## intermetallic ZrNbCo4 [F-43m], Ta_Zr center, site fraction 1/4
HSE06 results
remark: doubtful: it includes the strain energy of another functional's geometry
substitution energy E_sub: -0.14 eV

## (110) intermetallic SrCa3Zn2 surface [P4mm], d_slab = 7.9 Å
PBEsol results
work function: 2.90 eV

## Hf6Sb2As, (10-10) film, about 13 Å thick (on the ordered crystal's own axes)
LDA results
work function: 3.83 eV

## Ga4Al4As5Sb3 [P3m1], Zn_Ga center (site 2 of 4), site fraction 1/12
PBEsol results
substitution energy E_sub: 0.44 eV

## Zr3Ni [Cmcm]
SevenNet-0 (machine-learned potential) results
modulus of rigidity (Hill average): 14.94 GPa
E_VRH: 42.88 GPa
VRH Poisson's ratio: 0.435
longitudinal acoustic velocity (polycrystalline average): 4.358 km/s
aggregate shear-wave velocity VS: 1.473 km/s
Debye characteristic temperature from elastic data: 183.6 K

## intermetallic CaPt3Al2 [P6/mmm]
r2SCAN+SOC results
remark: doubtful: it includes the strain energy of another functional's geometry
formation energy per atom: -1.09 eV per atom

## Ag [Fm-3m], Pb substituting for Ag, 1 in 27
PBEsol results
remark: doubtful
substitution energy E_sub: 0.37 eV

## (100) intermetallic SrAg2Al2 surface [I4/mmm], d_slab = 8.7 Å
HSE06 results
remark: doubtful
DOS within ~0.2 eV of EF: 0.464 states/eV per atom

## iron nickel telluride FeNiTe [P-3m1]
rVV10 results
volume: 18.4 Å³ per atom

## RhNiCu4 [P4/mmm]
MACE-MPA-0 (machine-learned potential) results
elastic stiffness constant C44: 94.94 GPa
VRH Poisson's ratio: 0.329
longitudinal acoustic velocity (polycrystalline average): 4.924 km/s
aggregate shear-wave velocity VS: 2.485 km/s
Debye characteristic temperature from elastic data: 359.5 K

## BaZn2Bi2 [P-3m1], (10-11) surface, 3.6 Å film
optPBE-vdW results
ionisation energy: 4.01 eV

## C14 TiZn2, Ni_Zn center (12-fold site), site fraction 1/24
r2SCAN results
a: 5.011 angstrom
cell length c: 8.081 angstrom
average of the 12 shortest interatomic distances from the doping site: 2.666 angstrom
ΔV_atom/V_atom: -0.753 %

## Mo2Ru3Si3Ge2 [P2/m]
r2SCAN results
DOS within ~0.4 eV of EF: 0.593 states/eV per atom

## Zr3Pd5 [P4/mmm]
HSE06 results
DOS within ~0.4 eV of EF: 0.422 states/eV per atom

## hafnium titanium indium carbide Hf2TiInC [P2/m], Na_Hf center, site fraction 1/12
r2SCAN results
DOS within ~0.4 eV of EF: 0.578 states/eV per atom

## intermetallic TaPtNiCu [I-4m2]
r2SCAN results
DOS within ~0.2 eV of EF: 0.637 states/eV per atom
average Fermi velocity: 1.819 10⁵ m/s

## (100) Sc4AsS3 surface [I4/mmm], d_slab = 13.1 Å
PBEsol results
remark: doubtful
DOS within ~0.2 eV of EF: 0.555 states/eV per atom

## C8N4H24BrCl [P21]
r2SCAN results
bulk modulus B: 12 GPa

## BaPbSn2O6 [Pmm2], La substituting for Ba, 1 in 4
LDA results
remark: doubtful: it includes the strain energy of another functional's geometry
substitution energy E_sub: -0.89 eV

## SrMgZn2F8 [Cmmm]
PBEsol results
Debye characteristic temperature from elastic data: 384.8 K

## Ge6S3Se2Te [Cm]
PBEsol results
a: 12.85 angstrom
unit cell dimension b: 3.874 angstrom
cell length c: 11.26 angstrom

## Mg2ZnO3 [Ama2], (010) surface, 4.0 Å film
HISS results
ionisation energy: 7.06 eV

## indium aluminum phosphide In3AlP4 [I-42m], Pb_In center (site 1 of 2), site fraction 1/12
PBEsol results
calculated largest Eg near the Fermi energy: 0.589 eV
calculated E_gap (HOMO-LUMO): 0.000 eV
lab value: In3AlP4 (alloy, P63mc): band gap = 2.05 eV (nanostructure, 300 K, cathodoluminescence)

## PtSeTe [C2/m], V_Se^{0} center, 36-atom simulation cell
HISS results
DOS within ~0.4 eV of EF: 0.221 states/eV per atom

## intermetallic SrMg5 [P6/mmm]
LDA results
DOS within ~0.4 eV of EF: 0.542 states/eV per atom

## (100) intermetallic CaAg2Zn2 surface [I4/mmm], d_slab = 6.3 Å
LDA results
calculated E_gap: 0.00 eV

## hafnium zirconium nitride HfZr2N [R-3m], (11-20) surface, d_slab = 4.8 Å
PBEsol results
surface energy per unit area: 2.08 J m-2

## intermetallic CaZn2Ga3 [P6/mmm], Ni_Zn center, site fraction 1/12
r2SCAN results
substitution energy E_sub: -0.79 eV

## RhSn4 [P4/nbm], (100) surface, 12.6 Å film
r2SCAN+SOC results
work function: 4.28 eV

## intermetallic AgAl7 [Fm-3m], Li_Ag center, site fraction 1/4
rVV10 results
DOS within ~0.4 eV of EF: 0.384 states/eV per atom

## Nb3S4 [P63/m], Te substituting for S (6-fold site), 1 in 16
GFN1-xTB (tight binding) results
DOS within ~0.4 eV of EF: 1.062 states/eV per atom

## Nb3In [Pm-3n], Hf substituting for Nb, 1 in 24
r2SCAN results
substitution energy E_sub: -0.20 eV